Calculated properties

compound & symmetry & system & method & remark & calculated electronic band gap [eV] & expt. \\
\hline
tetrataenite (NiFe) & - & under uniaxial strain of -0.8% in the [001] direction & PBEsol & - & 0.00 & - \\
InTe & - & two-dimensional (2D) nanosheet, with the lattice vectors of InSe & HSE06@PBE & - & 1.81 & - \\
MnWF6 & R-3 & -0.8% biaxial strain in the (0001) plane & PW91 & - & 0.00 & - \\
HInO$_2$ & Pmn2$_1$, #31 & - & B3LYP & - & 3.99 & optical gap 3.7 eV (at an unstated temperature, by diffuse reflectance, on a powder) \\
pyrochlore Pb$_2$Ta$_2$O$_7$ & - & - & PBE & - & 1.64 & - \\
GeSi$_5$C$_6$ & P3m1, #156 & under uniaxial strain of -3% in the [11-20] direction & HSE06@PBE & - & 2.23 & - \\
InCrO3 & Pna21 & +2.4% biaxial strain in the (100) plane & HSE03 & - & 2.67 & - \\
h-BN & P63/mmc & +2% biaxial strain in the (0001) plane & optB88-vdW & - & 3.34 & unstrained BN (hexagonal, P63/mmc): band gap 6.0 eV \\
Ga$_4$TeSe$_2$S & P3m1, #156 & - & GW (G0W0@PBEsol) & - & 1.25 & - \\
YLuSe₂F₂ & R3̄m & (0001) biaxial strain, ε∥ = +1.6%, ε⊥ = 0 & HSE06@PBE & - & 2.94 & - \\
Be2SnSiN4 & I-42m & - & HSE06@PBE & - & 4.20 & - \\
hexagonal ZnSe & - & biaxial ε$_∥$ = +2%, (0001) plane & HSE06@PBE & - & 2.28 & unstrained ZnSe (wurtzite, P63mc): band gap 2.8 eV (300 K, direct) \\
NaSbSeTe & - & two-dimensional (2D) nanosheet & HSEsol & - & 0.48 & - \\
AuScSe2 & P3m1 & on the lattice of AuInSe2 & PBEsol & doubtful: the gap is so narrow that the bands may be crossed or inverted & 0.12 & - \\
PdRuSi & P-62m, #189 & biaxial ε$_∥$ = +2%, (0001) plane & PBEsol & - & 0.00 & - \\
Bi2Te3-type In$_2$Te$_3$ & - & - & PBEsol+D3(BJ) & - & 0.00 & In2Te3 (F-43m): band gap 1.2 eV \\
NaAuTe & Cmcm, #63 & with the lattice vectors of AgAuTe & TPSS & - & 0.00 & - \\
SnSiO$_4$ & Cmmm, #65 & biaxial ε$_∥$ = +1.2%, (010) plane & HSEsol & - & 3.64 & - \\
AlB4Sb5 & R3m & - & PBEsol & - & 0.00 & - \\
CoPd$_3$Ni$_2$Si$_3$ & I-4m2, #119 & at p = 3 GPa & AM05 & - & 0.00 & - \\
Sn$_2$ZrGeO$_8$ & Pmm2, #25 & - & GW (G0W0@PBE) & - & 1.67 & - \\
TiPtSi & F-43m, #216 & - & PBE & - & 0.88 & - \\
HfTa$_4$W$_2$C$_7$ & R3m, #160 & biaxial ε$_∥$ = -0.75%, (0001) plane & PBEsol & - & 0.00 & - \\
Cd$_2$Zn$_3$S$_4$Se & R3m, #160 & - & HSE06 & - & 2.35 & - \\
ScSbSeTe2 & R3m & - & LDA (VWN) & - & 0.00 & - \\
HfSnSe2Te2 & - & sheet, -0.5% biaxial strain in its plane & PBEsol & - & 0.00 & - \\
CdCl$_2$ & R-3m, #166 & biaxial ε$_∥$ = +3%, (0001) plane & TASK & - & 5.15 & unstrained CdCl2 (R-3m): band gap 6.4 eV (single crystal, near-normal-incidence reflectance) \\
TiTaSi4 & F222 & +1.5% uniaxial strain along [100] & r2SCAN & - & 0.00 & - \\
NbSiC$_2$ & P6$_3$mc, #186 & - & rSCAN & - & 0.00 & - \\
MgGeO$_3$ & C2/m, #12 & - & GW (G0W0@PBE) & - & 4.98 & MgGeO3 (Pbca): optical gap 5.68 eV (polycrystal, 295 K, diffuse reflectance) \\
L10 CoPt & P4/mmm, #123 & - & PBE & - & 0.00 & CoPt (phase not stated): band gap 0 eV (metallic, no gap) \\
Al2Te3 & R3 & +4.5% shear strain between [1-100] and [0001] & PBE & - & 0.60 & unstrained Al2Te3 (phase not stated): band gap 2.5 eV \\